{"compound": "monoclinic La2O3", "space_group": "C2/m, no. 12", "expt.": "La2O3 (Ia-3): volume 18.62 Å³/atom (diffraction)", "method": "DFT (r2SCAN)", "average volume per atom [Å³/atom]": 16.4}
{"compound": "tetragonal Sr2IrH5", "space_group": "I4mm, no. 107", "method": "DFT-LDA", "average volume per atom [Å³/atom]": 13.1}
{"compound": "tetragonal HfTi2Ru3", "space_group": "P4/mmm, no. 123", "method": "DFT (PBEsol)", "average volume per atom [Å³/atom]": 14.9}
{"compound": "Nb2MoRu4Ir", "space_group": "P4/mmm", "method": "DFT-LDA", "average volume per atom [Å³/atom]": 14.4}